Simulation summary

According to r2SCAN+rVV10, Cu4IBr2Cl (space group P-42m) has a cell volume per atom of 22.4 Å³/atom.
At the HSE06 hybrid DFT level, CaHfF6 (space group Cmcm) shows a cell volume per atom of 21.5 Å³/atom.
According to r2SCAN meta-GGA, Ba3Lu2O6 (space group No. 139) has a cell volume per atom of 18.0 Å³/atom.
According to r2SCAN+rVV10, arsenolite (As2O3) (space group Fd-3m) has a cell volume per atom of 16.3 Å³/atom. In experiments on As2O3 (Fd-3m), the volume is 16.97 Å³/atom (295 K, diffraction).
According to r2SCAN meta-GGA, NaY3Zn2Bi4 (space group No. 194) has a cell volume per atom of 27.7 Å³/atom.
At the r2SCAN meta-GGA level, Cs2CrS3 (space group No. 12) shows a cell volume per atom of 33.9 Å³/atom.
At the r2SCAN+rVV10 level, NaYSe2 (space group No. 166) shows a cell volume per atom of 25.2 Å³/atom.
According to DFT (PBE), Ba2SmMoO6 (space group No. 225) has a cell volume per atom of 15.6 Å³/atom. When Ba2SmMoO6 (I4/mmm) is measured, the volume is 15.25 Å³/atom (diffraction).
According to r2SCAN meta-GGA, Mg2Au2Ga (space group No. 164) has a cell volume per atom of 19.1 Å³/atom.
At the DFT (PBE) level, magnesium thioaluminate (space group No. 166) shows a cell volume per atom of 22.6 Å³/atom. Measurements on MgAl2S4 (Pnma) find a volume of 19.10 Å³/atom (diffraction).
According to r2SCAN meta-GGA, CoBeSi (space group No. 44) has a cell volume per atom of 9.7 Å³/atom.
At the r2SCAN meta-GGA level, RhBC4N4 (space group No. 119) shows a cell volume per atom of 17.8 Å³/atom.
According to r2SCAN+U, Cs3Co2F10 (space group No. 6) has a cell volume per atom of 23.1 Å³/atom.
According to r2SCANh, magnesium tetraphosphide (space group No. 14) has a cell volume per atom of 19.6 Å³/atom. In experiments on MgP4 (P21/c), the volume is 19.46 Å³/atom (diffraction).
According to r2SCAN+rVV10, Tl2AgBSe4 (space group P-1) has a cell volume per atom of 26.5 Å³/atom.
According to r2SCAN meta-GGA, Mg2Ni2In (space group No. 127) has a cell volume per atom of 16.4 Å³/atom.
According to r2SCAN meta-GGA, ScHf3Ni2Si4 (space group No. 8) has a cell volume per atom of 15.6 Å³/atom.
At the r2SCAN meta-GGA level, LuScNi2 (space group No. 59) shows a cell volume per atom of 17.3 Å³/atom.
According to r2SCAN+U, MnRuOCl4 (space group C2/m) has a cell volume per atom of 19.8 Å³/atom.
According to r2SCAN meta-GGA, NbBe4B (space group No. 187) (no spin) has a cell volume per atom of 8.9 Å³/atom.
At the r2SCAN meta-GGA level, Er2Al3Si2 (space group No. 12) shows a cell volume per atom of 18.5 Å³/atom. Measurements on it find a volume of 18.46 Å³/atom (diffraction).
At the r2SCAN meta-GGA level, YInF6 (space group Amm2) shows a cell volume per atom of 11.4 Å³/atom.
According to r2SCAN+rVV10, RbAgBi2Se4 (space group No. 160) has a cell volume per atom of 29.5 Å³/atom.
At the r2SCAN+rVV10 level, vanadium pentoxide (space group No. 63) shows a cell volume per atom of 12.9 Å³/atom. Measurements on V2O5 (Pmmn) find a volume of 12.80 Å³/atom (292 K, diffraction).
According to HSEsol, LaYCl3 (space group No. 12) has a cell volume per atom of 27.8 Å³/atom.
At the r2SCAN meta-GGA level, LiLaGe (space group No. 189) shows a cell volume per atom of 23.9 Å³/atom.
At the HSE06+D3 level, RaCdSiTe4 (space group I222) shows a cell volume per atom of 34.9 Å³/atom.
At the r2SCAN+rVV10 level, Sr3CTe (space group No. 221) shows a cell volume per atom of 30.4 Å³/atom.
According to r2SCAN+U, Na5Fe4O9 (space group Imm2) has a cell volume per atom of 13.9 Å³/atom.
According to DFT (PBE), α-La3Al11 has a cell volume per atom of 21.1 Å³/atom.
According to r2SCAN+U+rVV10, V2F5 (space group No. 5) has a cell volume per atom of 11.9 Å³/atom.
According to r2SCANh, K2LiLuP2 (space group No. 115) has a cell volume per atom of 25.9 Å³/atom.